Q: What does HSE06 give for senarmontite (Sb₂O₃)?
A: The computed E_gap is 4.1 eV.
In the lab, it shows a band gap of 4.2 eV (senarmontite).

Q: What does r2SCAN+rVV10 give for PO₂ [R3m]?
A: The computed E_gap is 5.5 eV.

Task: estimate the HSE06 result for GeSb₂S₄ [R3̄m].
Answer: computed E_gap 0.8 eV

Task: estimate the HSE06 result for Be₂Sc₂CO₃ [P2₁].
Answer: computed E_gap 0.9 eV

Task: estimate the HSE06 result for thallium magnesium ruthenium oxide (TlMg₂RuO₆) [R3].
Answer: computed E_gap 2.5 eV

Task: estimate the r2SCAN result for Cs₂Ca₉S₉BrCl [P4/mmm].
Answer: computed E_gap 1.7 eV

Q: What does HSE06 give for TlMg2OsO6 [R3]?
A: The computed E_gap is 1.9 eV.

Task: estimate the r2SCAN result for lithium aluminum hydride (LiAlH₄) [Pbcn].
Answer: computed E_gap 4.1 eV

Task: estimate the r2SCAN result for Li3PO4 [I-42m].
Answer: computed E_gap 6.8 eV
Measurements on Li3PO4 (Pnma) find an optical gap of 8.37 eV (single crystal, 78 K, optical absorption edge at K = 100 cm-1).

Q: What does r2SCAN give for zirconium tin fluoride (ZrSnF₈) [P4₂/m]?
A: The computed E_gap is 6.2 eV.

Q: What does r2SCAN+rVV10 give for Ge₃Si₄P₂S₃ [C222]?
A: The computed E_gap is 0.7 eV.

Q: What does r2SCAN give for WFe2P [I-42m]?
A: The computed E_gap is 0.0 eV.

Task: estimate the HSE06 result for Hf₂GeN₄ [Pnma].
Answer: computed E_gap 3.0 eV

Q: What does HSE06 give for Cu₂OF₂ [Fddd]?
A: The computed E_gap is 4.1 eV.

Q: What does HSE06 give for lanthanum gallium hafnium oxide (LaGaHf₂O₆) [Pmc2₁]?
A: The computed E_gap is 3.7 eV.

Q: What does r2SCAN+rVV10 give for scandium indium selenide (Sc₃InSe₄) [R3̄m]?
A: The computed E_gap is 0.0 eV.